Calculated properties

Within rVV10, Hf1 S6 Ti2 (P3̄1m, No. 162) is found to have a volume of 20.6 Å^3/atom.
Within r2SCAN+rVV10, Pb5 Sn1 Te6 (C2/m, No. 12) is found to have a volume of 33.8 Å^3/atom.
Within rigid-ion Morse (force field), lithium metasilicate (Li₂SiO₃) (Cmc2₁, No. 36) is found to have a volume of 10.0 Å^3/atom. In experiments on Li2SiO3 (Cmc21), the volume is 9.83 Å³/atom (298 K, diffraction).
Within DFT-r2SCAN, YCo2SiP (I4mm) is found to have a volume of 14.1 Å^3/atom.
Within r2SCAN+SOC, InBiO4 (P2/c) (+1.5% biaxial strain in the (001) plane) is found to have a calculated smallest direct gap of 0.174 eV.
Within DFT-PBEsol, W4Rh (R-3m) is found to have a resistivity–mean free path product in the basal plane of 7.974 10⁻¹⁶ Ω m², a ρλ along the c-axis of 6.757 10⁻¹⁶ Ω m², a Poisson's ratio from the Hill-averaged bulk and shear moduli of 0.341, a polycrystalline longitudinal sound velocity of 4.998 km/s, a shear sound speed (polycrystalline) of 2.457 km/s and an elastic Debye temperature θD of 330.1 K.
Within DFT-r2SCAN, Bi1 F6 Tl1 (R3̄m, No. 166) is found to have a mass density of 6.319 g/cc, an average nearest-neighbor distance of 2.122 Å, a unit-cell parameter a of 7.839 Å, a c-axis lattice parameter of 7.811 Å and a Bi-site bond length averaged over the 6 nearest neighbours of 2.008 Å.
As2 Ba1 Mg2 O8 (R3̄, No. 148) (3 GPa) was studied in DFT-PBEsol (remark: without LO-TO splitting), where its highest phonon wavenumber at q = 0 (without LO–TO splitting) equals 893 cm⁻¹.
Within DFT-PBEsol, YGaF6 (Fm-3m) (-1% biaxial strain in the (001) plane) is found to have a volume of 16.3 Å^3/atom.
Within WC, Hf1 O4 Sn1 (Pmmm, No. 47) (remark: doubtful: it includes the strain energy of another functional's geometry) is found to have a heat of formation of -2.63 eV per atom.
Within SCAN0, In1 N4 Sc2 Y1 (Pmm2, No. 25) (biaxial ε∥ = -1%, (010) plane) is found to have a calculated bandgap of 2.88 eV.
Within HSEsol+SOC, Ni3 Ti4 (P6/mmm, No. 191) is found to have a calculated bandgap of 0.00 eV.
Within optB86b-vdW, YSc2GaN4 (Cmmm) (-1.6% biaxial strain in the (001) plane) is found to have a calculated smallest direct gap of 0.392 eV.
HfTa2CN2 (Immm) was studied in DFT-r2SCAN, where its resistivity ρ at 300 K equals 26.0 μΩ·cm.
Au1 Cl1 Cs1 I2 Rb3 (Pm, No. 6) was studied in DFT-HSE06 (remark: doubtful: it includes the strain energy of another functional's geometry), where its mixing energy relative to Rb₄AuI₂Cl and Cs₄AuI₂Cl in the P2/m structure equals 2.157 meV per atom.
PdSeO4 (C2/c) was studied in WC (remark: doubtful: it includes the strain energy of another functional's geometry), where its heat of formation equals -0.20 eV per atom.
Within DFT-PBEsol, As1 In3 S3 (Cm, No. 8) is found to have a calculated smallest direct gap of 0.354 eV.
Within DFT (LDA), Br2 Cl2 Hg1 Na2 (C2, No. 5) is found to have an electron effective mass m* of 0.38 m_e.
Al1 Pd2 Y1 (R3̄m, No. 166) was studied in PET-MAD-S 1.6 (machine-learned potential), where its volume equals 18.8 Å^3/atom.
Within MACE-MPA-0 (machine-learned potential), MnCr2SnO6 (R3) is found to have a volume of 11.3 Å^3/atom.
Within DFT-PBEsol, Ge2 Si2 Ta1 V1 (C2/m, No. 12) is found to have a polycrystalline longitudinal sound velocity of 6.438 km/s, a shear sound speed (polycrystalline) of 3.985 km/s and an elastic Debye temperature θD of 538.6 K.
Within HSE06+D3(BJ), C1 Se2 Ta1 Ti1 (P3m1, No. 156) (remark: without LO-TO splitting) is found to have a highest phonon wavenumber at q = 0 (without LO–TO splitting) of 612 cm⁻¹.
Within MS2, Sc2AlHg (Fm-3m) is found to have a heat of formation of -0.48 eV per atom.
Within OFR2, Ca1 Ir1 P1 (P6̄m2, No. 187) is found to have a heat of formation of -0.92 eV per atom.